First-principles data

trigonal K₂SiH₆; PET-OMAD-S (machine-learned potential); volume per atom: 11.9 Å^3/atom
Al₄PdAg₃Mg₂ [P1, No. 1]; SOGGA; volume per atom: 16.7 Å^3/atom
V₂Te₃ [R-3, No. 148]; PET-OMat-S (machine-learned potential) (remark: not the ground state); volume per atom: 25.1 Å^3/atom
HfAgScS₄ [Imma, No. 74]; PET-OMat-S (machine-learned potential); volume per atom: 22.1 Å^3/atom
ZrTiFe2H2 [C2/m]; r²SCAN (remark: doubtful: the cells may be in different spin or electronic states, so their differences needn't come from the stated change); volume per atom: 10.2 Å^3/atom
Ni₃V [P6₃/mmc, No. 194]; MACE-MPA-0 (machine-learned potential); volume per atom: 11.2 Å^3/atom [measured: Ni3V (I4/mmm): volume 11.31 Å³/atom (diffraction)]
InRh₂Hf₂ [P4/mbm, No. 127]; PET-MAD-S 1.6 (machine-learned potential); volume per atom: 18.3 Å^3/atom
Pd₂PtHf [I4/mmm, No. 139]; r²SCAN; volume per atom: 16.0 Å^3/atom
KCsTe [P4/nmm, No. 129]; r²SCAN; volume per atom: 47.9 Å^3/atom
Ta5Co [Cmmm]; PET-OMat-S (machine-learned potential); volume per atom: 17.0 Å^3/atom
In₂GaPBi₂ [F222, No. 22]; r²SCAN; volume per atom: 31.8 Å^3/atom
UCdO4 [Cmmm]; r²SCAN; volume per atom: 14.3 Å^3/atom [measured: volume 14.09 Å³/atom (diffraction)]
PdNi₅Ti₂ [I4/mmm, No. 139]; MACE-MPA-0 (machine-learned potential); volume per atom: 12.4 Å^3/atom
Rh₅Cr₃ [Amm2, No. 38]; PBEsol (remark: doubtful); volume per atom: 12.7 Å^3/atom
Pd₂TeSe₆ [P-31m, No. 162]; PBEsol (remark: doubtful: it relaxed to a cell whose proportions differ from the given one's by over 8%); volume per atom: 20.8 Å^3/atom
Al₂In₆Ba [P4/mmm, No. 123]; HSE06; volume per atom: 26.8 Å^3/atom
CaN₆ [Fddd, No. 70]; PET-OMAD-S (machine-learned potential); volume per atom: 13.0 Å^3/atom
TlAgMnSnBr6 [R3]; PET-OMat-S (machine-learned potential); volume per atom: 32.1 Å^3/atom
Ti3VRh4 [I4/mmm]; PBEsol; volume per atom: 14.2 Å^3/atom
cubic MoC [Fm-3m, No. 225]; PET-MAD-S 1.6 (machine-learned potential); volume per atom: 10.4 Å^3/atom
Sn₆Pd₄La [I-42m, No. 121]; PBEsol; volume per atom: 22.1 Å^3/atom
beta-AlLiH₄; PBEsol; volume per atom: 8.5 Å^3/atom [measured: AlLiH4 (P21/c): volume 11.47 Å³/atom (diffraction)]
Nb3Ru4Al [P4/mmm]; r²SCAN; volume per atom: 15.2 Å^3/atom
W₆Ta [I4/mmm, No. 139]; PET-OMAD-S (machine-learned potential); volume per atom: 15.9 Å^3/atom
wurtzite-derived CdGeN₂; SevenNet-0 (machine-learned potential); volume per atom: 13.6 Å^3/atom
Ni₂CoNaO₆ [C2/m, No. 12]; PBEsol; volume per atom: 11.3 Å^3/atom
Ni₄CaSb₂ [I4/mcm, No. 140]; PBEsol; volume per atom: 15.9 Å^3/atom
In₂Pd₈La [P-1, No. 2]; PET-OMat-S (machine-learned potential); volume per atom: 17.7 Å^3/atom
FePd8CuNi [Cm]; PBEsol; volume per atom: 13.8 Å^3/atom
Cd₅STe₂Se₂ [C2/m, No. 12]; PBEsol; volume per atom: 23.6 Å^3/atom
PbCsI₂Br [Cmc2₁, No. 36]; PET-OMAD-S (machine-learned potential); volume per atom: 41.4 Å^3/atom [measured: PbCsI2Br (P21/m): volume 48.16 Å³/atom (295 K, diffraction)]
PbIn₂GeTe₂ [Cm, No. 8]; rVV10; volume per atom: 36.3 Å^3/atom